Simulation summary

1. intermetallic Ba₃Pt₄Sn₄ (#71): r2SCAN electrons per atom (filled shells, Ba 5p) 6.0, band centre from the Fermi level (filled shells, Ba 5p) -13.57 eV, electrons per atom (filled shells, Pt 5d) 9.2, band centre from the Fermi level (filled shells, Pt 5d) -3.00 eV, electrons per atom (filled shells, Sn 5s) 1.6, band centre from the Fermi level (filled shells, Sn 5s) -7.49 eV
2. C4H4CuN3O3 (Pnma): HSE06 computed least direct gap 2.21 eV, computed band gap with spin-orbit coupling 2.17 eV
3. NbFe (Pm-3m): r2SCAN wavelength (dip in reflectance) 590 nm, reflectance (dip in reflectance) 51 %
4. Li5AmO5 (C2/m): r2SCAN shifted to the HSE06 gap refractive index at long wavelengths 1.90, electronic permittivity 3.62, refractive index at 589 nm 1.95, birefringence at long wavelengths 0.049, birefringence at 589 nm 0.054, Abbe number 24
5. TmMnO3 (P63cm): r2SCAN+U (remark: 4f levels left out) energy above hull 0.0 meV/atom, density 7.53 g/cm³, net moment without 4f moments 1.33 μB per formula unit
6. palladium copper boride (Pd₅Cu₅B₂) (#216): r2SCAN volume 12.1 Å³/atom; vs measured: volume 12.15 Å³/atom (293 K, diffraction)
7. potassium sodium indium fluoride (KNa₂InF₆) (#146): r2SCAN shifted to the HSE06 gap onset of direct absorption at 1 per μm 7.63 eV, computed onset above band gap 0.17 eV, onset of direct absorption at 10 per μm 8.10 eV, direct absorption at 589 nm 0.00 per μm, efficiency of an ideal solar cell 0.5 μm thick by direct absorption 0.0 %
8. intermetallic Sr₂Ag₃Ga₂ (#63): r2SCAN nearest neighbours (Ga–Ga) 2.70 Å, nearest neighbours (Ag–Ga) 2.71 Å, nearest neighbours (Sr–Ag) 3.26 Å
9. intermetallic BaRhAl₁₁ (#12): r2SCAN mean Bader charge (Ba) 1.02 e, mean Bader charge (Rh) -3.38 e, mean Bader charge (Al) 0.21 e
10. Tl2TiF6 (P-3m1): r2SCAN electron mass (in the ab plane) 14 m_e, electron mass (along c) 42 m_e
11. strontium zinc niobium oxide (Sr₂ZnNbO₆) (#12): r2SCAN magnetisation 0.093 T, spin polarisation at Fermi level -89 %
12. Ca3Pd4Sb2 (C2/m): r2SCAN interband ε2 (3 eV) 8.5, interband ε2 (5 eV) 5.9
13. C₂₈H₃₂ClCuN₈S₄ (#82): r2SCAN+rVV10 mean electron effective mass 10.00 m_e
14. intermetallic SrMg₅Bi₄ (#164): r2SCAN+rVV10 electron mass (in the ab plane) 0.24 m_e, electron mass (along c) 0.73 m_e
15. intermetallic ScPdPtIn (#216): r2SCAN states at the Fermi level per eV per atom of its element (Sc 3d) 0.56, states at the Fermi level per eV per atom of its element (Pd 4d) 0.24, states at the Fermi level per eV per atom of its element (Pt 5d) 0.26, states at the Fermi level per eV per atom of its element (In 5s) 0.061, states at the Fermi level per eV per atom of its element (In 5p) 0.46
16. intermetallic Co₄Ni₃Pd (#12): r2SCAN shear modulus 77.4 GPa, Young's modulus 207 GPa, Poisson ratio 0.34, density 9.54 g/cm³, hydrostatic bulk modulus 211 GPa, universal anisotropy index 2.9
17. manganese ruthenium silicide (Mn₂RuSi) (#216): r2SCAN mean Bader basin volume (Mn) 10.5 Å³, mean Bader basin volume (Ru) 16.7 Å³, mean Bader basin volume (Si) 13.0 Å³
18. C₆H₅ClN₆ (#7): r2SCAN+rVV10 mean Bader charge (C) 0.94 e, mean Bader charge (H) 0.27 e, mean Bader charge (N) -1.13 e, mean Bader charge (Cl) -0.23 e
19. magnesium rhodium boride (Mg₃Rh₄B₂) (#10): r2SCAN states at the Fermi level 0.30 per eV per atom
20. tantalum platinum nitride (Ta₃Pt₂N) (#213): r2SCAN electrons per atom (filled shells, Ta 5d) 3.8, band centre from the Fermi level (filled shells, Ta 5d) -3.07 eV, electrons per atom (filled shells, Pt 5d) 8.8, band centre from the Fermi level (filled shells, Pt 5d) -4.13 eV, electrons per atom (filled shells, N 2p) 4.1, band centre from the Fermi level (filled shells, N 2p) -5.97 eV
21. intermetallic TiIrPtAl (#119): r2SCAN absorption of a small sphere in water (400 to 700 nm) 8.0 μm²/μm³, absorption of a small sphere in water (700 to 1350 nm) 3.7 μm²/μm³
22. HfCoAl3 (Pnma): r2SCAN nearest neighbours (Co–Al) 2.30 Å, nearest neighbours (Hf–Al) 2.88 Å
23. Eu₂BN₂I (#11): r2SCAN shifted to the HSE06 gap refractive index at long wavelengths 2.20, electronic permittivity 4.85, refractive index at 589 nm 2.51, birefringence at long wavelengths 0.056, birefringence at 589 nm 0.081, onset of direct absorption at 1 per μm 2.35 eV
24. potassium actinium rhodium oxide (K₂Ac₂RhO₇) (#167): r2SCAN sizes of spin moments (with spin-orbit coupling, Rh) 1.21 μB